When GaAl2P2Sb (space group I-4m2) (at 4 GPa) is calculated with DFT (PBEsol), the calculated smallest direct gap is 0.949 eV. We ran MS1 on M-YTaO4 (space group C2/c) (+2% uniaxial strain along [100]) and found that its calculated smallest direct gap is 4.676 eV. As measured, unstrained YTaO4 (C2/c) has an optical gap of 5.0 eV (single crystal, absorption edge from Tauc plots of polarized transmittance). We ran r2SCAN0 on Lu2Zn2AsSbO2 (space group P4mm) and found that its calculated smallest direct gap is 2.061 eV. We ran HSE06 hybrid DFT on orthorhombic MgCd2Te3 (space group Cmc2_1) and found that its calculated smallest direct gap is 2.133 eV. We ran BEEF-vdW on rhombohedral Li3MoO3F3 (space group R3) and found that its calculated smallest direct gap is 4.085 eV. We ran rev-vdW-DF2 on gamma′-gallium(II) selenide (space group R-3m) (at p = 1 GPa) and found that its calculated smallest direct gap is 0.520 eV. In the lab, GaSe (P-6m2) at ambient pressure shows a smallest direct gap of 2.13 eV (10 K, quoted from Cingolani 1988). When hexagonal WMoS4 (space group P-6m2) is calculated with N12-SX, the calculated smallest direct gap is 1.960 eV. As measured, WMoS4 (alloy, P63/mmc) has a smallest direct gap of 1.92 eV (80 K, reflectance). We ran HSE06 hybrid DFT on hexagonal Cu2InGaO4 (space group P-6m2) and found that its calculated smallest direct gap is 2.911 eV. We ran HSE06+D3(BJ) on orthorhombic AuI (gold monoiodide) (space group Cmme) and found that its calculated smallest direct gap is 2.652 eV. When As3PTe6 (space group Pm) is calculated with vdW-DF3-opt2 (remark: doubtful: the gap is so narrow that the bands may be crossed or inverted), the calculated smallest direct gap is 0.075 eV. When RbBaAs (space group P63/mmc) is calculated with HSE06 hybrid DFT, the calculated smallest direct gap is 1.301 eV. When tetragonal In2Ga3N5 (space group I-4m2) (at p = 2 GPa) is calculated with r2SCAN50+SOC, the calculated smallest direct gap is 4.484 eV. Experiment gives In2Ga3N5 (alloy, P63mc) a band gap of 2.05 eV (film, optical transmission). When rhombohedral LiScSn2O6 (space group R3) (uniaxial strain ∥ [0001]: +1.2%) is calculated with r2SCAN+rVV10, the calculated smallest direct gap is 3.450 eV. We ran HSE06+D3(BJ) on rhombohedral In2Sb2S3Se3 (space group R3m) (-1% (0001) biaxial strain) and found that its calculated smallest direct gap is 1.353 eV, its energy relative to the unstrained cell is 1.827 meV/atom and its mean in-plane stress, positive in tension is -1.254 GPa. When tetragonal LiCd2AlS4 (space group I-42m) is calculated with HSE06 hybrid DFT, the calculated smallest direct gap is 3.414 eV and the hole mass (harmonic mean over directions) is 0.562 m_e. When MgHgSe2 (space group P-4m2) (+1.2% biaxial strain in the (001) plane) is calculated with HSE06 hybrid DFT, the calculated smallest direct gap is 1.492 eV, the energy relative to the unstrained cell is 1.438 meV/atom and the mean in-plane stress, positive in tension is 0.559 GPa.